trigonal TaReSe$_{3}$Te (P3m1, trigonal) / PBE / net spin moment 0.00 μB per atom
FeCl2 (C2/m) / rev-vdW-DF2 (remark: not the ground state) / net spin moment 0.00 μB per atom [experiment: FeCl2 (R-3m): saturation moment per atom = 1.467 μB (single crystal, in a saturating field, 4.2 K, saturation magnetisation above the metamagnetic transition)]
MnTaSe2Te2 (P-6m2) / HSE03 (remark: not the ground state) / net spin moment 0.61 μB per atom
orthorhombic FeRhC (Pnma, orthorhombic) / PBE / net spin moment 0.44 μB per atom
B2 MnHg, +3% biaxial strain in the (111) plane, other dimensions held / LDA / net spin moment 0.00 μB per atom
ilmenite-type SnMnO$_{3}$ (R$\bar{3}$, rhombohedral) / PBEsol / net spin moment 0.00 μB per atom
Hf4CrN5 (I4/m), -3% biaxial strain in the (001) plane / RPBE / net spin moment 0.00 μB per atom
tetragonal Ti$_{2}$CoCu (P4/mmm, tetragonal), +2% biaxial strain in the (100) plane, other dimensions held / PBE / net spin moment 0.10 μB per atom
tetragonal Mg$_{2}$GeCrO$_{5}$ (P4/nmm, tetragonal) / PBE+U / net spin moment 0.44 μB per atom
orthorhombic Fe$_{3}$Co$_{4}$PtPd$_{4}$ (Pmm2, orthorhombic), on the lattice of Fe3Co4PtNi4 / LDA / net spin moment 1.23 μB per atom
orthorhombic HfNb$_{2}$VO$_{8}$ (Cmmm, orthorhombic), -0.8% uniaxial strain along [001] / PBEsol / net spin moment 0.22 μB per atom
O3-potassium chromium disulfide, -3.6% biaxial strain in the (0001) plane, other dimensions held / LDA / net spin moment 0.75 μB per atom
hexagonal VWS2Se2 (P-6m2) / PBEsol / net spin moment 0.11 μB per atom
orthorhombic NbMoO$_{5}$ (Amm2, orthorhombic) / r2SCAN / net spin moment 0.13 μB per atom
orthorhombic Cr$_{2}$PAs (Pmn2$_{1}$, orthorhombic) / PBE (remark: doubtful) / net spin moment 0.32 μB per atom
orthorhombic RuCoPtNi (Pmmm, orthorhombic), on the lattice of FeCoPtNi / PBEsol / net spin moment 0.53 μB per atom